According to PBEsol, ordered W0.75Mo0.25 in P42/mmc has a volume of 16 Å³ per atom. At the PBEsol level, MoRu3 in P-6m2 shows a resistivity from phonons at 300 K (in the basal plane) of 14.57 μΩ cm, a resistivity from phonons at 300 K (along c) of 19.45 μΩ cm, an electron-phonon coupling constant λ of 0.733 and an electrons' mean free path at 300 K of 4.405 nm. At the LDA level, zinc blende AlAs in F-43m (-2% uniaxial strain along [111]) shows a volume of 22 Å³ per atom. Measurements on unstrained AlAs (F-43m) find a volume of 22.67 Å³/atom (diffraction). At the MS2 level, rock salt KBr in Fm-3m shows a volume of 36 Å³ per atom. As measured, it has a volume of 35.94 Å³/atom (diffraction). According to MACE-MPA-0 (machine-learned potential), Ta2NbN3 in P-6 has a formation energy of -1.0 eV per atom. At the PBEsol level, rock-salt SrSe in Fm-3m (+1.5% biaxial strain in the (001) plane) shows a theoretical smallest direct gap of 2.654 eV. Experiment gives unstrained SrSe (NaCl type, Fm-3m) a smallest direct gap of 4.47 eV (single crystal, 2 K, direct gap at X point). According to PBEsol, alpha-CaF2 has a hole mass (harmonic mean over directions) of 1.908 m_e. According to PBE, hcp Y has a bulk modulus of 42 GPa. Experimentally, it has a bulk modulus of 41.4 GPa (hexagonal, single crystal, 300 K, Reuss value from single-crystal elastic constants).